Q: What does GGA-PBE give for magnesium copper hafnium telluride (MgCu$_2$HfTe$_4$) (space group I-4)?
A: The average volume per atom is 30.5 Å³/atom.

Q: What does r2SCAN meta-GGA give for spinel Ni$_2$GeO$_4$ (+0.75% equibiaxial strain in (001))?
A: The average volume per atom is 10.0 Å³/atom.

Task: estimate the GGA-PBEsol result for lanthanum scandium bismuth oxide (LaSc$_2$BiO$_6$) (space group R3).
Answer: directionally averaged hole effective mass (harmonic mean) 9.059 m_0, VRH shear modulus G 64.66 GPa, Hill Young's modulus E$_H$ 165.7 GPa, elastic tensor component C$_{11}$ 258.8 GPa and elastic tensor component C$_{12}$ 127.1 GPa

Task: estimate the GGA-PBEsol result for zirconium platinum silicide (ZrPtSi$_4$) (space group Amm2) (at 12 GPa).
Answer: D(E) averaged from about 0.2 eV below to about 0.2 eV above E$_F$ 0.442 states/eV per atom

Q: What does optB86b-vdW give for Ca2ZrVS6 (space group P-3m1)?
A: The D(E) averaged from about 0.2 eV below to about 0.2 eV above E$_F$ is 0.389 states/eV per atom, the spin polarization around the Fermi energy is 48.94 % and the maximum local spin moment is 0.521 μ_B.

Task: estimate the HSEsol result for Sc7GaN8 (space group P2/m).
Answer: calculated band gap 1.19 eV

Task: estimate the LAK result for scandium lead bismuth oxide (ScPb$_2$BiO$_6$) (space group Amm2).
Answer: calculated band gap 0.15 eV

Task: estimate the GGA-PBE result for SnGe (space group P3m1).
Answer: average volume per atom 30.1 Å³/atom

Q: What does GGA-PBE give for LiPdGa$_6$ intermetallic (space group P4/mmm) (remark: doubtful)?
A: The D(E) averaged from about 0.2 eV below to about 0.2 eV above E$_F$ is 0.304 states/eV per atom.

Q: What does GGA-PBE give for TaNbO5 (space group Pmm2)?
A: The first-shell Nb bond distance (max.) is 2.228 Å.

Q: What does GGA-PBE give for Zr$_2$N$_2$O (space group Pnma) (remark: doubtful: it includes the strain energy of another functional's geometry)?
A: The ΔE relative to Pm is -25.13 meV per atom.

Q: What does GGA-PBEsol give for Mo$_2$IrCu intermetallic (space group Pmm2) (at 8 GPa)?
A: The first-shell Ir bond distance (max.) is 2.768 Å and the change in cell volume is -2.618 %.

Task: estimate the GGA-PBE result for Ni2In-type FeNiGe (+0.8% equibiaxial strain in (11-20)).
Answer: magnetic moment 0.80 μ_B/atom

In experiments on unstrained NaCrS2 (R-3m), the volume is 17.67 Å³/atom (4 K, diffraction).
Q: What does GGA-PBE give for O3-type NaCrS$_2$ (-3% equibiaxial strain in (0001))?
A: The average volume per atom is 17.5 Å³/atom.

When MgSiO3 (enstatite, Pbca) is measured, the band gap is 8.8 eV (300 K, normal-incidence specular reflectance).
Q: What does HSE06@PBE give for MgSiO$_3$ ilmenite?
A: The calculated band gap is 7.98 eV.

Task: estimate the GGA-PBEsol result for Sb$_3$InO$_4$Se$_2$ (space group Amm2).
Answer: average volume per atom 16.6 Å³/atom

Task: estimate the MACE-MPA-0 (machine-learned potential) result for ZnSiO3 (space group Ibam).
Answer: ΔE relative to C2/m -198.3 meV per atom

Task: estimate the GGA-PBE result for VSi (space group Cmmm).
Answer: heat of formation -0.31 eV atom⁻¹

Q: What does r2SCAN meta-GGA give for MgCdGeSiO$_6$ (space group R3) (-1.5% equibiaxial strain in (0001))?
A: The strain along the (0001) plane normal is 1.027 %.

Q: What does GGA-PBE give for Y2Sc3N5 (space group C2/m) (+1.5% biaxial strain in the (001) plane)?
A: The average volume per atom is 13.0 Å³/atom.

Task: estimate the PBE+D3(BJ) result for gallium sulfide (GaS) (space group P6$_3$/mmc) (relaxed from the NiAs structure type).
Answer: average volume per atom 17.8 Å³/atom

Task: estimate the optB88-vdW result for barium tantalum iridium oxide (Ba$_2$TaIrO$_6$) (space group P4/mmm).
Answer: D(E) averaged from about 0.2 eV below to about 0.2 eV above E$_F$ 0.272 states/eV per atom

In the lab, unstrained SiC (3C, F-43m) shows a smallest direct gap of 6.0 eV (298 K).
Task: estimate the GLLB-SC result for 2H-SiC (space group P6$_3$mc) (+1.2% axial strain in the [1-100] direction).
Answer: calculated E$_g$^dir 5.401 eV

Task: estimate the SevenNet-l3i5 (machine-learned potential) result for platinum nickel sulfide (PtNiS$_2$) (space group Pmmm) (+3% equibiaxial strain in (001)).
Answer: elastic strain energy 12.05 meV per atom and mean in-plane stress (negative in compression) 3.694 GPa

Task: estimate the GGA-PBE result for a free-standing 2D crystal of nickel oxide (NiO) (-2% equibiaxial in-plane strain) (remark: doubtful).
Answer: magnetic moment 0.47 μ_B/atom

Q: What does PBE0@PBE give for strontium bismuth niobium oxide (Sr$_2$BiNbO$_6$) (space group Pmm2)?
A: The calculated E$_g$^dir is 3.904 eV.

Task: estimate the r2SCAN+SOC result for niobium molybdenum sulfide (NbMoS$_4$) (space group Pmma) (at 2 GPa) (remark: doubtful).
Answer: D(E) averaged from about 0.4 eV below to about 0.4 eV above E$_F$ 0.435 states/eV per atom

Task: estimate the GGA-PBEsol result for Mo2NbSc (space group P2/m, No. 10).
Answer: D(E) averaged from about 0.2 eV below to about 0.2 eV above E$_F$ 0.995 states/eV per atom and mean carrier speed at the Fermi energy 4.025 10⁵ m/s

Task: estimate the GGA-PBE result for tantalum niobium nitride (Ta$_3$Nb$_5$N$_8$) (space group P3m1) (uniaxial strain ∥ [0001]: +1.5%, transverse dimensions constant).
Answer: D(E) averaged from about 0.4 eV below to about 0.4 eV above E$_F$ 0.095 states/eV per atom

Q: What does MACE-MPA-0 (machine-learned potential) give for iron germanide (FeGe$_2$) (space group Fmmm)?
A: The heat of formation is -0.03 eV atom⁻¹.

Q: What does PBE0 give for TlPbClI$_2$ (space group P4/mmm)?
A: The calculated E$_g$^dir is 2.406 eV.

Q: What does GGA-PBE give for tin zirconium hafnium oxide (Sn$_2$ZrHfO$_6$) (space group R3m)?
A: The directionally averaged hole effective mass (harmonic mean) is 0.902 m_0.